{"formula": "ceria (CeO2)", "xc": "hybrid DFT (HSE06)", "lattice parameter a [Å]": 5.395, "density ρ [g/cc]": 7.282, "average nearest-neighbor distance [Å]": 2.336, "average distance from Ce to its 8 nearest neighbors [Å]": 2.336, "lab value": "a = 5.408 Å (polycrystal, X-ray diffraction), density = 7.13 g/cm³ (fluorite)"}
{"formula": "orthorhombic TaMnFe", "sg": "Imma, No. 74", "xc": "PET-OMat-S (machine-learned potential)", "θD^el [K]": 346.6}
{"formula": "monoclinic Cd2Ti4SiC", "sg": "P2/m, No. 10", "case": "1 + 1 superlattice", "xc": "DFT (LDA)", "formation enthalpy [eV per atom]": -0.38}
{"formula": "cubic ordered PtIn1.5Ga0.5", "sg": "Pn-3m, No. 224", "xc": "PET-MAD-S 1.6 (machine-learned potential)", "formation enthalpy [eV per atom]": -0.58}
{"formula": "hexagonal YPtPdIn", "sg": "P6_3mc, No. 186", "xc": "hybrid DFT (HSE06)", "density of states N(E) averaged over approximately EF ± 0.4 eV [states/eV per atom]": 0.458}
{"formula": "lutetium oxybromide", "case": "2D form", "xc": "HSE06+D3", "VBM depth below vacuum [eV]": 7.99}
{"formula": "tetragonal Cs2PtH2", "sg": "I4/mmm, No. 139", "xc": "DFT-PBEsol", "formation enthalpy [eV per atom]": -0.30}
{"formula": "tetragonal LaYAl2O6", "sg": "P4/mmm, No. 123", "case": "1 + 1 superlattice", "xc": "TASK", "median of the energy distribution of optical transitions [eV]": 10.71}
{"formula": "CuAsSe", "sg": "Pnma", "xc": "DFT (r2SCAN)", "density ρ [g/cc]": 5.612, "average nearest-neighbor distance [Å]": 2.364, "lattice parameter a [Å]": 11.74, "unit cell dimension b [Å]": 3.935, "lattice constant c [Å]": 5.570, "average distance from Se to its 4 nearest neighbors [Å]": 2.403, "lab value": "CuAsSe (Pbcn): density = 5.5 g/cm³ (single crystal, measured density)"}
{"formula": "orthorhombic ScNiAl2", "sg": "Cmcm, No. 63", "xc": "SevenNet-l3i5 (machine-learned potential)", "formation enthalpy [eV per atom]": -0.68}
{"formula": "orthorhombic ordered Sn3Te0.5Se0.5", "sg": "Pmm2, No. 25", "case": "2 + 2 superlattice", "xc": "DFT (r2SCAN)", "cell volume per atom [Å^3/atom]": 28.9}
{"formula": "germanium phosphide", "case": "2D form, two layers, parallel, P over Ge", "xc": "HISS", "CBM depth below vacuum [eV]": 4.37}